Hf2ZrS3Se3 [P3m1]; MACE-MPA-0+D3(BJ) (machine-learned potential); Voigt–Reuss–Hill shear modulus: 23.96 GPa; Hill Young's modulus EH: 57.92 GPa; elastic tensor component C11: 128.3 GPa; elastic tensor component C12: 21.55 GPa; elastic tensor component C13: 5.83 GPa; elastic tensor component C33: 35.23 GPa
ordered Sr0.25Ca0.75S [P4/mmm], uniaxially strained by +0.75% along [110]; r²SCAN+D3(BJ); static dielectric constant ε0: 11.1
Mn2AlB2 MAB phase [Cmmm]; PBEsol; volume per atom: 8.8 A^3/atom; vs measured: volume 9.35 Å³/atom (diffraction)
IrIn2 [C2/m], (001) plane strained biaxially by +1.5%; r2SCAN; frequency of the lowest Γ-point optical mode (negative values denote imaginary frequencies): 86.04 cm^-1
Zn2SiO4 [I-42m]; PBEsol; θD from elastic constants: 417.1 K; vs measured: Zn2SiO4 (willemite, R-3): Debye temperature 815 K (298 K, calorimetric, effective value from heat capacity at room temperature)
ordered Sr0.5Ca0.5Sc2O4 [F-43m], (110) plane strained biaxially by +2.25%; r²SCANh; calculated energy gap: 5.05 eV
BaMgCu2 [R-3m], same cell size and shape as BaMgAu2; PBEsol; frequency of the lowest Γ-point optical mode (negative values denote imaginary frequencies): 58.45 cm^-1
TaNiSi [F-43m]; MACE-MPA-0 (machine-learned potential); Voigt–Reuss–Hill shear modulus: 81.82 GPa; Hill Young's modulus EH: 219.8 GPa; elastic tensor component C11: 340.6 GPa; elastic tensor component C12: 179.5 GPa; elastic tensor component C44: 82.71 GPa; ν (Hill average): 0.343